Calculated properties

Q: What does r2SCAN give for patronite VS4 (space group C2/c)?
A: The density is 2.62 g/cm^3, the formation energy ΔE_cp relative to the most competing phases is -34 meV per atom and the cohesive energy of the solid is 3.96 eV per atom.
As measured, VS4 (C2/c) has a density of 2.8 g/cm³ (monoclinic).

Task: estimate the r2SCAN+D4 result for rhombohedral P4OS3 (space group R3m, No. 160).
Answer: density 2.18 g/cm^3 and formation energy ΔE_cp relative to the most competing phases 81 meV per atom

Task: estimate the PBE result for ilmenite-type MnSnO3 (space group R-3, No. 148).
Answer: density 5.94 g/cm^3, formation energy ΔE_cp relative to the most competing phases 87 meV per atom and cohesive energy of the solid 4.77 eV per atom

Q: What does r2SCAN+rVV10 give for tetragonal ReOCl3 (space group P4_2/mnm, No. 136)?
A: The computed minimum vertical gap between the valence and conduction bands is 0.60 eV.

Task: estimate the r2SCAN+rVV10 result for orthorhombic BaGeOS2 (space group Ama2, No. 40).
Answer: net magnetization 0.00 μB per atom

Task: estimate the HSE06 result for orthorhombic Na2PtSe2 (space group Cmc2_1, No. 36).
Answer: computed minimum vertical gap between the valence and conduction bands 2.40 eV

Task: estimate the r2SCAN result for triclinic LiMgGaH6 (space group P-1, No. 2).
Answer: V/N 10.5 Å3/atom

Q: What does r2SCAN give for RbNiCl3 (space group P63/mmc)?
A: The V/N is 24.9 Å3/atom.
Measurements on RbNiCl3 (P63/mmc) find a volume of 24.74 Å³/atom (diffraction).

Q: What does r2SCAN give for rhombohedral LiYO2 (space group R-3m, No. 166)?
A: The B_0 is 91 GPa.

Task: estimate the r2SCAN result for YIr2B2 (space group Fddd).
Answer: E_f -0.84 eV per atom

Q: What does r2SCAN give for hexagonal Ba3TaAs5 (space group P6_3/m, No. 176)?
A: The E_f is -1.01 eV per atom.

Q: What does PBE give for Pt7Cu (space group Fm-3m)?
A: The G is 72 GPa and the Young's modulus is 197 GPa.

Q: What does r2SCAN give for tetragonal LaPdGa6 (space group P4/mmm, No. 123)?
A: The density is 7.25 g/cm^3, the cohesive energy of the solid is 3.71 eV per atom and the DOS at the Fermi level is 0.30 per eV per atom.

Task: estimate the an optimally tuned hybrid (PBE-based) result for cubic BaCl2 (space group Fm-3m, No. 225).
Answer: tuned percentage of short-range HF exchange 46.5 % and WF spread Ω for the orbital used to tune the hybrid 1.72 Å²

Task: estimate the r2SCAN result for monoclinic U2BN (space group P2_1/m, No. 11) (non-spin-polarized).
Answer: density 15.20 g/cm^3, cohesive energy of the solid 6.20 eV per atom and DOS at the Fermi level 1.473 per eV per atom

Task: estimate the PBE result for Cr4Rh3Ge (space group P4/mmm).
Answer: density 9.08 g/cm^3, formation energy ΔE_cp relative to the most competing phases 50 meV per atom, cohesive energy of the solid 4.83 eV per atom and DOS at the Fermi level 0.59 per eV per atom

Q: What does r2SCAN+D4 give for IrTe2 (space group P-3m1)?
A: The E_f is -0.31 eV per atom.

Task: estimate the r2SCAN result for tetragonal Li2Th3Sb2O4 (space group I4/mmm, No. 139).
Answer: density 8.29 g/cm^3, formation energy ΔE_cp relative to the most competing phases -14 meV per atom and cohesive energy of the solid 6.12 eV per atom

Q: What does r2SCAN give for Ra3FeO5 (space group I4/mcm)?
A: The net magnetization is 0.00 μB per atom.

Q: What does PBEsol-1/2 give for SrAl2Ge2 (space group P-3m1)?
A: The bandgap calculated with the PBEsol-1/2 method is 0.77 eV.

Q: What does PBE give for DyNiC2 (space group Amm2)?
A: The E_f is -0.34 eV per atom.

Task: estimate the r2SCAN+rVV10 result for LuWN3 (space group Pmc21).
Answer: net magnetization 0.00 μB per atom

Task: estimate the r2SCAN result for cubic CsRbMgGe4 (space group F-43m, No. 216).
Answer: computed band gap E_g 1.41 eV

Q: What does PBE give for orthorhombic Ce3B2N4 (space group Immm, No. 71)?
A: The V/N is 12.8 Å3/atom.
As measured, it has a volume of 13.40 Å³/atom (diffraction).